Simulation summary

We ran r2SCAN on monoclinic BaVO2(PO4) (P21/c) and found that its atomic volume is 13.8 A^3/atom. In the lab, it shows a volume of 13.70 Å³/atom (diffraction).